PBE+D3(BJ) gives SnSSe (space group No. 186) ((0001) plane strained biaxially by +0.75%) (remark: without LO-TO splitting) a highest phonon wavenumber at q = 0 (without LO–TO splitting) of 312 1/cm.
PBE+D3(BJ) gives TaNb3S8 (space group No. 10) ((001) plane strained biaxially by +2%) a density of states N(E) averaged over approximately EF ± 0.4 eV of 0.517 states/eV per atom, a strain energy of 8.305 meV atom⁻¹ and a half-trace of the in-plane stress tensor (compression negative) of 3.562 GPa.
PBEsol predicts that zincblende BN has an atomic volume of 6 A^3/atom. When it is measured, the volume is 5.91 Å³/atom (diffraction).
PBEsol gives Co4GeSi3 (space group R3) (+0.5% uniaxial strain along [0001]) a strain energy of 0.231 meV atom⁻¹ and a uniaxial stress σ (positive in tension) of 1.478 GPa.
LDA gives SnCdS2 (space group No. 99) (P = 1.5 GPa) a ⟨vF⟩ of 3.949 10⁵ m/s.
PBE predicts that HgTe (space group P3221) (+0.5% biaxial strain in the (0001) plane) has a strain perpendicular to the (0001) plane of -0.203 %.
PET-OMat-S (machine-learned potential) gives WMoN2 (space group No. 156) an elastic tensor component C44 of 42.22 GPa, a ν (Hill average) of 0.393, a polycrystalline P-wave velocity of 5.832 km/s, a transverse acoustic velocity vT in polycrystalline form of 2.449 km/s and a Debye temperature derived from elastic moduli of 361.6 K.
PBE0@PBE gives GeSi11 (space group Pmm2) a calculated electronic band gap of 1.8 eV.
PET-OMAD-S (machine-learned potential) gives KLiBi2O6 (space group No. 155) an atomic volume of 14 A^3/atom.
PBE gives WHf2SnS8 (space group No. 12) a ρ of 5.446 g/cm^3, a nearest-neighbor distance averaged over all atoms of 2.481 Å, a cell parameter a of 12.13 Å, a cell length b of 7.273 Å, a unit cell dimension c of 7.490 Å and a cell angle beta (conventional cell) of 122.3 degrees.
GLLB-SC gives CaCN2 (space group No. 166) (shear strain of +4.5% between the [0001] and [1-100] directions) a mh* (harmonic average over directions) of 1.373 mₑ.
PBE predicts that a sheet of ZrSSe has a VBM depth below vacuum of 5.8 eV.
PBE gives Nd11Mn4In9 (space group No. 65) a cell parameter a of 14.97 Å, a cell length b of 22.43 Å and a unit cell dimension c of 3.832 Å.
PBEsol gives SrPtSb (space group No. 187) an atomic volume of 26 A^3/atom.
PBE predicts that GaNbC2 (space group P63mc) has an E_form of 0.3 eV atom⁻¹.
optB88-vdW gives MgMnZnN3 (space group No. 9) (magnetic moments reversed on every other (001) plane) a net spin moment of 0.0 μB per atom.
rSCAN predicts that LaRhGe3 (space group I4mm) has a density of states N(E) averaged over approximately EF ± 0.2 eV of 0.307 states/eV per atom.
WC predicts that Sn2GeSiO8 (space group No. 65) ([001] axis strained by +2.4%, remaining dimensions unchanged) has a calculated minimum vertical band gap of 1.031 eV.
SCAN predicts that VW2Ge3Si3 (space group Cm) (-4.5% biaxial strain in the (001) plane, other dimensions held) has a density of states N(E) averaged over approximately EF ± 0.2 eV of 0.285 states/eV per atom.
MACE-MPA-0 (machine-learned potential) predicts that IrNi7Ge2Si6 (space group Pm) has a shear modulus (VRH average) of 69.83 GPa and a VRH-averaged elastic modulus E of 182.7 GPa.
PBEsol gives Ca2SnPBr3 (space group No. 123) (+1.5% [100] uniaxial strain) an atomic volume of 29 A^3/atom.
PBE predicts that GaAl2P3 (space group No. 156) has a ρ of 2.874 g/cm^3, a nearest-neighbor distance averaged over all atoms of 2.382 Å, a cell parameter a of 3.893 Å, a unit cell dimension c of 9.534 Å and an average P-site bond length (4 nearest neighbors) of 2.384 Å.
HSE06@PBE gives NaLiNb2O6 (space group No. 146) (+2% [0001] uniaxial strain) a calculated minimum vertical band gap of 5.122 eV.
PBEsol gives Ba2SrTi3O9 (space group No. 156) (remark: doubtful: it includes the strain energy of another functional's geometry) an E_form of -3.2 eV atom⁻¹.
PBE+D3(BJ) gives InGa3TeSe3 (space group P3m1) an E_form of -0.4 eV atom⁻¹.
PBE0@PBE predicts that fluorite-type SiO2 (space group Fm-3m) has a calculated electronic band gap of 4.0 eV. Experiment gives SiO2 (phase not stated) a band gap of 9.0 eV (300 K).
LDA predicts that Co2Pt2PdNi (space group No. 12) has a net spin moment of 0.9 μB per atom.
LDA gives SiCO4 (space group No. 65) (P = 20 GPa) (remark: doubtful) a calculated minimum vertical band gap of 2.142 eV.
r2SCAN predicts that Ba2ZrTiO6 (space group No. 225) ([111] axis strained by -1.5%, remaining dimensions unchanged) (remark: doubtful: the result may have an error that comes from the set-up or the analysis) has an electron effective mass of 0.64 mₑ.
PBEsol predicts that Zr2InC MAX phase (-2% [0001] uniaxial strain) has a density of states N(E) averaged over approximately EF ± 0.2 eV of 0.296 states/eV per atom, a strain energy of 4.900 meV atom⁻¹ and a uniaxial stress σ (positive in tension) of -4.320 GPa.
MS2 predicts that Ge2SnTiO6 (space group P4/mmm) (remark: doubtful: it includes the strain energy of another functional's geometry) has an E_form of -1.6 eV atom⁻¹.
PBEsol predicts that NaMgF3 (space group No. 221) has a min. optical phonon freq. at Γ (imag. as negative) of -36.64 1/cm, an orientationally averaged electronic relative permittivity εr,∞ of 1.935, an isotropically averaged refractive index n(λ → ∞) of 1.391 and a birefringence n∥ − n⊥ relative to the optic axis of 0.000. In the lab, NaMgF3 (Pnma) shows a refractive index of 1.364 (at 589 nm, 298 K, mean refractive index in sodium light). In the lab, NaMgF3 (neighborite, Pnma) shows a size of the birefringence of 0.003 (at 589 nm).